Simulation summary

According to r²SCAN, WO₃ (space group No. 60) (8 GPa) has a volume of 12 Å³ per atom. When WO3 (P21/c) at ambient pressure is measured, the volume is 13.24 Å³/atom (diffraction).
According to GGA-PBEsol, TiCo2Si6 (space group P-3m1) (-1% biaxial strain in the (11-20) plane) has a volume of 14 Å³ per atom.
According to r²SCAN+rVV10, ZrNiSi₂ (space group No. 63) has a volume of 14 Å³ per atom.
According to r²SCAN, CuAl (space group Cmcm) has a volume of 13 Å³ per atom. Measurements on CuAl (C2/m) find a volume of 14.03 Å³/atom (diffraction).
At the GGA-PBEsol level, Hf₃Ta₂WN₆ (space group No. 156) shows a volume of 11 Å³ per atom.
According to GGA-PBEsol, Ca₂PdAu₃Cd₂ (space group No. 156) has a volume of 21 Å³ per atom.
According to r²SCAN, Ni₃GeSe₄ (space group No. 25) has a volume of 20 Å³ per atom.
According to r²SCAN, Sn₃Si₃C₈ (space group No. 160) (3 GPa) has a volume of 12 Å³ per atom.
According to r²SCAN, BaFeS₂O₈ (space group No. 164) has a volume of 14 Å³ per atom.
At the r²SCAN level, Ti₅In₄Ge (space group No. 123) shows a volume of 18 Å³ per atom.
At the HSE level, Ga4Al3P2As5 (space group Imm2) shows a volume of 22 Å³ per atom.
At the MEAM (force field) level, Pt₂Al (space group No. 51) (biaxially strained by -1.5% in the (001) plane) shows a volume of 14 Å³ per atom.
At the GGA-PBEsol level, WNi₃AlGa (space group No. 99) shows a volume of 12 Å³ per atom.
According to r²SCAN, SrCuO6I (space group P312) has a volume of 14 Å³ per atom.
At the r²SCAN level, Hf₃VCo₂Ge₃ (space group No. 38) shows a volume of 15 Å³ per atom.
At the MACE-MPA-0 (machine-learned potential) level, YV2Ru3 (space group P4/mmm) (at 6 GPa) shows a volume of 15 Å³ per atom.
According to MACE-MPA-0 (machine-learned potential), Sc₄Pt₂PdNi (space group No. 166) (12 GPa) has a volume of 16 Å³ per atom.
At the r²SCAN level, Ba2LaRhO6 (space group C2/m) shows a volume of 16 Å³ per atom.
At the GGA-PBEsol level, Ga2Al2B3As7 (space group R3m) shows a volume of 19 Å³ per atom.
According to GGA-PBEsol, La₄BiSbSe₂ (space group No. 10) has a volume of 31 Å³ per atom.
At the GGA-PBEsol level, Rh₇Ag (space group No. 225) (biaxially strained by +1.2% in the (001) plane) shows a volume of 14 Å³ per atom.
According to GGA-PBEsol, La₂Fe₂CoPtB₄ (space group No. 21) (+1.5% strain applied along the [001] axis) has a volume of 14 Å³ per atom.
According to vdW-DF3-opt1, B2 TiIr has a volume of 15 Å³ per atom. When TiIr (P4/mmm) is measured, the volume is 14.74 Å³/atom (diffraction).
At the optPBE-vdW level, YCuGe (space group No. 187) shows a volume of 20 Å³ per atom.
At the LDA level, LiAsO₂ (space group No. 11) (remark: doubtful: it relaxed to a cell whose proportions differ from the given one's by over 8%) shows a volume of 12 Å³ per atom.
At the GGA-PBEsol level, SrB₂S₄ (space group No. 148) shows a volume of 22 Å³ per atom. Measurements on it find a volume of 21.93 Å³/atom (diffraction).
According to HSE, Sn₃Ge₁₂Si (space group No. 160) (biaxially strained by -0.8% in the (0001) plane) has a volume of 25 Å³ per atom.
According to GGA-PBEsol, FeMnPt₃Ni (space group No. 99) (2 GPa) (remark: not the ground state) has a volume of 13 Å³ per atom.
According to MACE-MPA-0 (machine-learned potential), FeCoNi4 (space group C2/m) has a volume of 11 Å³ per atom.
At the GGA-PBEsol level, MgHg₂ZnTe₄ (space group No. 115) (-1% strain applied along the [001] axis) shows a volume of 32 Å³ per atom.
According to MACE-MPA-0+D3(BJ) (machine-learned potential), C₁₈H₁₀Cl₂O₂Se₂ (space group No. 2) (2 GPa) has a volume of 11 Å³ per atom.
According to GGA-PBEsol, La₃SnO₂ (space group No. 139) has a volume of 23 Å³ per atom.